Within PBEsol, BaFePtO6 (P-31c) (ferromagnetic) is found to have a calculated E_gap of 0.00 eV.
Au2CdSiTe4 (I-42m) was studied in LDA, where its calculated E_gap equals 0.00 eV.
TiV2NbO8 (P2/m) (pressurized to 5 GPa) was studied in HSE06, where its calculated E_gap equals 0.00 eV.
Ga2SeTe2 (Imm2) (+2.25% uniaxial strain along [100], other dimensions held) was studied in TASK, where its calculated E_gap equals 2.07 eV. In experiments on unstrained Ga2SeTe2 (defect zincblende with ordered vacancy planes, F-43m), the band gap is 1.22 eV (optical transmission and reflectance).
Within PBEsol, AuCuSb2O2Se2 (P-4m2) is found to have a calculated E_gap of 0.00 eV.
Within LDA, CaMg2Pt (Cmcm) is found to have a calculated E_gap of 0.00 eV.
Within r2SCAN+rVV10, 4Hb-tantalum disulfide (P6_3/mmc) ([1-100] axis strained uniaxially by +1.5%) is found to have a calculated E_gap of 0.00 eV.
Within r2SCAN, Cu2ZnZrSe4 (Ama2) is found to have a calculated E_gap of 0.40 eV.
Within HSE06, GaIn3AlN5 (R3m) (uniaxially strained by -2.25% along [11-20], zero transverse strain) is found to have a calculated E_gap of 1.12 eV.
Within HSE06+D3, C22H16N2 (P2_1/c) (pressurized to 1 GPa) is found to have a calculated E_gap of 2.62 eV.
Within HSE06, CaMgSn2O6 (Pmn2_1) (fixed CaMgTi2O6 cell) is found to have a calculated E_gap of 4.94 eV.
Hf4GaO8 (F-43m) ((001) plane strained biaxially by -1.5%) was studied in HSE03, where its calculated E_gap equals 0.00 eV.
barium gallate (Pnma) was studied in HSE06, where its calculated E_gap equals 3.82 eV.
Within HSE06, CdZnGeSe4 (I-4) ((001) plane strained biaxially by -3%) is found to have a calculated E_gap of 1.88 eV.
Within RS-DDH, β-tellurium dioxide (Pbca) ((001) biaxial strain, ε_∥ = -4.5%, ε_⊥ = 0) is found to have a calculated E_gap of 3.50 eV. Measurements on unstrained TeO2 (Pbca) find an optical gap of 3.7 eV (optical absorption).
Within r2SCAN, Y4Sb3Te (Pmm2) is found to have a calculated E_gap of 0.00 eV.